Computed values

In4P3Sb [Pmm2] was studied in MGGAC (remark: doubtful), where its directionally averaged hole effective mass (harmonic mean) equals 0.378 m_0. Within N12, monoclinic magnesium metaniobate [C2/m, monoclinic] is found to have a directionally averaged hole effective mass (harmonic mean) of 2.479 m_0. Within HSE, orthorhombic Ta-Ir-Au compound TaIrAu [Imm2, orthorhombic] (remark: without LO-TO splitting) is found to have a highest phonon wavenumber at q = 0 (without LO–TO splitting) of 178 cm⁻¹. rhombohedral Ni-In-Sn compound Ni6InSn5 [R32, rhombohedral] was studied in r²SCAN, where its heat of formation equals -0.2 eV per atom. Within HSE, PdTe2Se3 [Pm] is found to have a cell volume per atom of 25 A^3/atom. orthorhombic Ru-Ir compound Ru7Ir [Fmm2, orthorhombic] was studied in MACE-MPA-0 (machine-learned potential), where its heat of formation equals 0.0 eV per atom. Within GGA-PBEsol, hexagonal cesium rubidium lanthanum oxide CsRbLa2O4 [P-6m2, hexagonal] is found to have an incompressibility of 71 GPa. orthorhombic Ti-Au-Zn-Al compound TiAuZnAl [Pmmm, orthorhombic] was studied in r²SCAN+SOC, where its heat of formation equals -0.4 eV per atom. Within LDA (VWN), LiCdBiF6 [P3] is found to have an electron effective mass m* of 1.11 m_0. 1T-tantalum(IV) selenide ([1-100] axis strained by +2%, remaining dimensions unchanged) was studied in rVV10, where its lowest optical phonon frequency at Γ (imaginary shown as negative) equals 134.1 cm⁻¹. Ti2Se3 [R-3c] was studied in MACE-MPA-0 (machine-learned potential), where its cell volume per atom equals 21 A^3/atom. trigonal Al2BP3 [P3m1, trigonal] (under an applied pressure of 4.5 GPa) was studied in TASK, where its calculated electronic band gap equals 1.6 eV. As measured, Ar (fcc, Fm-3m) at ambient pressure has a density of 1.771 g/cm³ (0 K). cubic argon [Pm-3n, cubic] (under an applied pressure of 6 GPa) was studied in HSE06+D3, where its unit-cell parameter a equals 5.907 Å, its mass per unit volume equals 2.574 g/cm³, its mean nearest-neighbor separation equals 3.041 Å, its distance from argon to the closest atom in its first coordination shell equals 2.954 Å, its longest Ar–X distance (X = first-shell neighbor) equals 3.617 Å and its change in cell volume equals -43.07 %. Within WC, tetragonal InAg2BS4 [I-4, tetragonal] (+3% (001) biaxial strain, out-of-plane dimension fixed) is found to have an E_strain of 16.79 meV per atom and a mean in-plane stress σ∥ (positive = tensile) of 4.380 GPa. orthorhombic zirconium vanadium carbide ZrV2C2 [Immm, orthorhombic] was studied in GGA-PBEsol, where its heat of formation equals -0.7 eV per atom. orthorhombic Nb-Cr compound Nb5Cr [Cmmm, orthorhombic] was studied in HSE, where its lowest optical phonon frequency at Γ (imaginary shown as negative) equals 120.9 cm⁻¹. VNi2Al [Fm-3m] was studied in r²SCAN+rVV10, where its density of states within about 0.2 eV of the Fermi energy equals 0.826 states/eV per atom and its ⟨vF⟩ equals 2.576 10⁵ m/s. Within GFN1-xTB (tight binding), cubic titanium(IV) selenide [Fd-3m, cubic] (remark: without LO-TO splitting) is found to have a highest phonon wavenumber at q = 0 (without LO–TO splitting) of 249 cm⁻¹. Within GGA-PBEsol, rhombohedral PbAg2Se2O8 [R-3m, rhombohedral] is found to have a cell volume per atom of 14 A^3/atom. hexagonal cesium selenide CsSe [P-6m2, hexagonal] was studied in PBEsol0, where its calculated electronic band gap equals 2.4 eV. cubic Ti-Co-Ni-Al compound TiCoNiAl [F-43m, cubic] was studied in GGA-PBEsol, where its incompressibility equals 190 GPa. In the lab, unstrained InTaO4 (P2/c) shows a volume of 11.98 Å³/atom (diffraction). Within HSE, InTaO4 [C2/m] (+0.75% uniaxial strain along [010]) is found to have a cell volume per atom of 14 A^3/atom. rhombohedral lithium bismuth sulfide LiBiS2 [R-3m, rhombohedral] (+1.5% equibiaxial strain in (0001)) was studied in r²SCAN+D4, where its cell volume per atom equals 21 A^3/atom. tetragonal sodium indium telluride NaInTe2 [I-42d, tetragonal] was studied in HSE, where its calculated electronic band gap equals 2.1 eV.